Calculated properties

1. indium gallium nitride (InGaN2) (P3m1): rSCAN theoretical band gap 0.7 eV; vs experimental value: In0.5Ga0.5N (alloy, wurtzite, P63mc): band gap 1.75 eV (film, 295 K, optical absorption)
2. indium aluminum arsenide (InAl2As3) (I-4m2): r2SCAN+D3(BJ) theoretical band gap 1.6 eV
3. B3 BeTe, at 6 gigapascals: TASK theoretical band gap 2.7 eV; vs experimental value: BeTe (zinc blende, F-43m) at ambient pressure: band gap 2.8 eV (300 K, indirect, optical reflection)
4. potassium lanthanum oxide (KLaO2) (R-3m): PBE0 theoretical band gap 6.0 eV
5. Cd3HgTe4 (P-43m): r2SCANh theoretical band gap 1.3 eV; vs experimental value: Cd0.75Hg0.25Te (alloy, F-43m): optical gap 1.15 eV (film, electrodeposited as x = 0.72, annealed at 300 C with Hg loss, optical absorption)
6. 2H-AgCoO2 (P63/mmc): r2SCAN0 theoretical band gap 3.8 eV
7. Mg2Ni3P (R-3m): r2SCAN theoretical band gap 0.0 eV
8. BN (F-43m), +1% biaxial strain in the (001) plane: HSE06@PBE theoretical band gap 5.6 eV; vs experimental value: unstrained BN (cubic, F-43m): band gap 6.0 eV (uncertainty 0.5 eV, X-ray emission spectra)
9. gallium antimonide (GaSb), +2.25% axial strain along [111] at fixed cross-section: r2SCAN theoretical band gap 0.2 eV; vs experimental value: unstrained GaSb (cubic, F-43m): band gap 0.72 eV (300 K)
10. wurtzite SiGe (P63mc), +1.2% biaxial strain in the (0001) plane: GW (G₀W₀@PBE) theoretical band gap 0.7 eV; vs experimental value: Si0.5Ge0.5 (alloy, amorphous): optical gap 1.43 eV (film, hydrogenated a-Si,Ge:H, about 50 at.% Ge, magnetron sputtered, Tauc plot)
11. fcc Ti: PBEsol theoretical band gap 0.0 eV; vs experimental value: Ti (hexagonal): band gap 0 eV (a metal, no gap)
12. kotulskite (PdTe), (0001) plane strained biaxially by +0.75%: PBEsol theoretical band gap 0.0 eV; vs experimental value: unstrained PdTe (NiAs type, P63/mmc): band gap 0 eV (a metal, no gap)
13. magnesium cadmium telluride (MgCd2Te3) (P3m1): r2SCAN theoretical band gap 1.7 eV
14. MgZnSe2 (R-3m): PBE theoretical band gap 0.3 eV
15. NaCl-type CsI: HSE06 theoretical band gap 5.0 eV; vs experimental value: CsI (Pm-3m): band gap 6.2 eV
16. rock-salt YS (Fm-3m), +0.8% biaxial strain in the (001) plane: r2SCAN theoretical band gap 0.0 eV; vs experimental value: unstrained YS (Fm-3m): band gap 0 eV (a metal, no gap)